Computed values

Formula	Symmetry	System	Functional	Remark	Result	experimental value
GdCo4B4	P42/nmc	uniaxial strain ε = +2.4% along [110]	PBE	-	mean transverse strain ε_trans -0.574 %	-
PbBrI	P3m1	+0.8% biaxial strain parallel to (0001)	rev-vdW-DF2	without LO-TO splitting	highest Γ-point phonon frequency 114 cm⁻¹	-
HfTi3O8	C2/m	shear strain of +2.25% between the [100] and [010] directions	CHGNet 0.3.0 (machine-learned potential)	-	energy difference ΔE with respect to the unstrained lattice 1.549 meV/atom; shear component of the stress tensor 1.994 GPa	-
rocksalt lead monoselenide	Fm-3m	-	PBE	-	G_VRH 27.48 GPa; Young's modulus (Voigt–Reuss–Hill average) 69.02 GPa; elastic constant C11 116.7 GPa; elastic constant C12 12.33 GPa; elastic constant C44 17.36 GPa; polycrystalline Poisson's ratio ν (Hill average) 0.256	shear modulus = 25.9 GPa (clausthalite), Young's modulus = 64.3 GPa (polycrystal, PECS sintered, resonant ultrasound spectroscopy), C11 = 124 GPa (300 K), C12 = 19 GPa (cubic), C44 = 16.42 GPa (rock salt, 195.8 K), Poisson's ratio = 0.29 (300 K, from measured sound speeds, ultrasonic pulse-echo)
HfZr2NbO8	R-3m	-	r2SCAN+rVV10	doubtful	near-Fermi-level density of states (DOS, window half-width ≈ 0.4 eV) 0.322 states/eV per atom	-
Ru4Mn	R-3m	at 4.5 gigapascals	PBE	-	V/N 13.2 Å3/atom	-
Mg8Ni4C	Fd-3m	-	PBE	-	V/N 16.1 Å3/atom	-
WMoS2Se2	P3m1	-	PET-OMat-S+D3(BJ) (machine-learned potential)	-	V/N 18.7 Å3/atom	-
Sr2PdTeO6	I4/m	-	WC	-	CBM effective mass 1.48 m0	-
D022 titanium trialuminide	-	-	PBE	-	near-Fermi-level density of states (DOS, window half-width ≈ 0.2 eV) 0.441 states/eV per atom; Fermi-surface average of vF 4.587 10⁵ m/s	-
PIN	P4/mmm	-	r2SCAN	-	calculated direct gap Eg,dir 2.081 eV	-
TiO2	P6422	-2% biaxial strain in the (0001) plane	LDA	-	V/N 18.8 Å3/atom	unstrained TiO2 (P42/mnm): volume = 10.39 Å³/atom (300 K, diffraction)
Rb5FeO4	Pmn21	-	PBE+U	-	E_form -1.46 eV atom⁻¹	-
Fe3CoPtNi	P3m1	-0.75% biaxial strain parallel to (0001)	LDA	-	a-axis length 3.932 Å; cell length c 4.988 Å; density 11.94 g/cm³; nearest-neighbor distance averaged over all atoms 2.356 Å; minimum first-shell distance around Pt 2.486 Å; maximum first-shell bond length around platinum 2.727 Å	-
zinc-blende CdSe	F-43m	-1.5% uniaxial strain along [001]	vdW-DF-C09	without LO-TO splitting	highest Γ-point phonon frequency 180 cm⁻¹	unstrained CdSe (zincblende, F-43m): zone-centre TO phonon = 169 cm⁻¹ (300 K)
zirconium(III) nitride	P63/mmc	-	PET-OMat-S (machine-learned potential)	-	V/N 12.2 Å3/atom	ZrN (Fm-3m): volume = 11.99 Å³/atom (diffraction)